Computed values

1. Br6CdIrRb in P312: MACE-MPA-0+D3(BJ) (machine-learned potential) E_f -1.04 eV atom⁻¹
2. FeGa12Ru3 in Amm2: DFT-r2SCAN E_f -0.32 eV atom⁻¹
3. Pb3C2Ge in Imm2: PBEsol+D3 (remark: doubtful: it includes the strain energy of another functional's geometry) E_f 1.15 eV atom⁻¹
4. Si4Ta4TiZr3 in Amm2: optB86b-vdW (remark: doubtful: it includes the strain energy of another functional's geometry) E_f -0.65 eV atom⁻¹
5. F6PbPt in R-3: DFT-PBEsol E_f -1.77 eV atom⁻¹
6. GeO8SiTi2 in I-4m2: SevenNet-0 (machine-learned potential) E_f -2.50 eV atom⁻¹
7. Al2Ba in Fd-3m: r2SCAN+rVV10 E_f -0.26 eV atom⁻¹
8. Nb8Cu2AlIn in P422: MACE-MPA-0 (machine-learned potential) E_f 0.05 eV atom⁻¹
9. CrFeHf2Mn2 in C2/m: vdW-DF-cx (remark: doubtful: it includes the strain energy of another functional's geometry) E_f -0.21 eV atom⁻¹
10. Be2ZnCd3Te6 in P1: SevenNet-0 (machine-learned potential) E_f -0.43 eV atom⁻¹
11. PdSn2 in Pnnm: DFT-HSE06 E_f -0.42 eV atom⁻¹; vs experiment: PdSn2 (I41/acd): formation enthalpy -150 kJ/mol (at 300 K, by direct drop calorimetry)
12. InGa7As8 in R3m: DFT (LDA) (remark: doubtful: it includes the strain energy of another functional's geometry) E_f -0.30 eV atom⁻¹
13. Ru6SiZn in P4/mmm: DFT-PBEsol E_f 0.02 eV atom⁻¹
14. AlCuRu2 in P4/mmm: DFT-r2SCAN E_f -0.16 eV atom⁻¹
15. AlGePt5 in P4/mmm: DFT-PBEsol E_f -0.57 eV atom⁻¹
16. AlGa4InSb6 in P3m1: DFT-HSE06 (remark: doubtful: it includes the strain energy of another functional's geometry) E_f -0.24 eV atom⁻¹
17. AsBiSeTe2 in R-3m: SCAN+rVV10 E_f -0.11 eV atom⁻¹
18. GaPtV in F-43m: DFT (LDA) E_f -0.43 eV atom⁻¹
19. Na2Rb2S3SeZr in P1: DFT-r2SCAN E_f -1.54 eV atom⁻¹
20. Ca2Sn3PbTe6 in C2: optB88-vdW (remark: doubtful: it includes the strain energy of another functional's geometry) E_f -0.80 eV atom⁻¹
21. BiBrCa4S2 in I4/mmm: DFT-PBEsol E_f -1.70 eV atom⁻¹
22. HNaSn in P21/m: DFT-r2SCAN E_f -0.17 eV atom⁻¹
23. ordered Ge2.5Si0.5N4 in F-43m: DFT-PBEsol E_f -0.23 eV atom⁻¹
24. BeCd2MgSe4 in Pm: DFT (LDA) (remark: doubtful: it includes the strain energy of another functional's geometry) E_f -0.71 eV atom⁻¹